Calculated properties

orthorhombic NaTaO3 [Pnma] / GGA-PBEsol (remark: without LO-TO splitting) / highest phonon wavenumber at q = 0 (without LO–TO splitting): 937 cm^-1
TiReS4 [P-6m2] / vdW-DF / mean density of states in a window of roughly ±0.2 eV centred on EF: 0.650 states/eV per atom / DOS spin polarization near EF: 17.12 % / highest spin magnetic moment among all atomic sites: 0.110 μ_B
Ge7Si [Cmm2, no. 35], (001)-plane biaxial strain: -1% / r²SCAN / volume per atom: 22.0 Å^3/atom
ZrGeO4 [P-4m2] / PW91 (remark: doubtful) / hole eff. mass (directional harmonic avg.): 1.609 m_e
Hg4S3Se [P3m1, no. 156] / r²SCAN (remark: doubtful) / volume per atom: 27.0 Å^3/atom
Ge2Si3C5 [P3m1, no. 156], +3% equibiaxial strain in (0001), other strain components zero / GFN1-xTB (tight binding) / strain energy: 29.51 meV per atom / ⟨σ∥⟩ (tension positive): 12.60 GPa
Ge3Si5 [Pmm2, no. 25], (001)-plane biaxial strain: +2% / PET-OMat-S (machine-learned potential) / lowest zone-centre optic mode frequency (negative when imaginary): 86.21 cm^-1
Al2GaP3 [C222, no. 21], -3% equibiaxial strain in (010), other strain components zero / GGA-PBEsol / hole eff. mass (directional harmonic avg.): 0.306 m_e / strain energy: 24.11 meV per atom / ⟨σ∥⟩ (tension positive): -6.621 GPa
Sn2ZrBa3O9 [P4/mmm, no. 123] / rigid-ion Morse (force field) / modulus of rigidity (Hill average): 97.13 GPa / E_VRH: 243.1 GPa / elastic stiffness c11: 306.7 GPa / elastic stiffness c12: 91.29 GPa / elastic stiffness c13: 92.74 GPa / elastic stiffness c33: 298.1 GPa
Si3As4 [P31c] / GGA-PBEsol / enthalpy of formation: 0.11 eV atom⁻¹
TaNbO5 [Pmn21] / PBE0@PBE / calculated smallest direct gap: 5.480 eV
Ti2La3N3O4 [Immm, no. 71] / GGA-PBE / volume per atom: 13.5 Å^3/atom
HfGeTi2O8 [P2, no. 3], (001)-plane biaxial strain: +1.2% / r²SCAN / volume per atom: 11.9 Å^3/atom
VSSe [P-6m2, no. 187] / r²SCAN / mean density of states in a window of roughly ±0.2 eV centred on EF: 0.238 states/eV per atom / DOS spin polarization near EF: -28.82 % / highest spin magnetic moment among all atomic sites: 0.988 μ_B
cubic ZrPbO3 / LAK / volume per atom: 14.7 Å^3/atom [experimental value: ZrPbO3 (Pbam): volume = 14.27 Å³/atom (100 K, diffraction)]
AlScO3 [Cm, no. 8], -0.8% axial strain in the [100] direction / r²SCAN / a-axis length: 11.64 Å / b-axis length: 3.032 Å / c: 6.336 Å / crystal density: 3.720 g/cm3 / average distance from each atom to its closest neighbor: 1.886 Å / minimum distance from Al to its nearest neighbors: 1.780 Å [experimental value: unstrained AlScO3 (perovskite, Pnma): density = 4.28 g/cm³]
Ge2SSe [C2/m] / MACE-MPA-0 (machine-learned potential) / volume per atom: 21.5 Å^3/atom
Al2InScO6 [R3, no. 146] / GGA-PBE (remark: doubtful: it includes the strain energy of another functional's geometry) / enthalpy of formation: -2.69 eV atom⁻¹
MnAgRbF6 [Imma, no. 74] / PBE+U / highest spin magnetic moment among all atomic sites: 3.580 μ_B
Rb2ScAgBr6 [Fm-3m], +4.5% biaxial strain in the (111) plane / GGA-PBE / volume per atom: 35.2 Å^3/atom
Nb2Ta2AsN3 [C2, no. 5] / PET-OMAD-S (machine-learned potential) / volume per atom: 12.5 Å^3/atom
In2SeS, atomically thin sheet / GGA-PBEsol (remark: doubtful) / electron affinity: 4.52 eV
PtHfS4 [P2/m, no. 10] / SevenNet-0+D3(BJ) (machine-learned potential) / lowest zone-centre optic mode frequency (negative when imaginary): 42.48 cm^-1
InGa3O6 [R3], -1.5% uniaxial strain along [0001] / GGA-PBEsol / ⟨ε⊥⟩: 0.357 %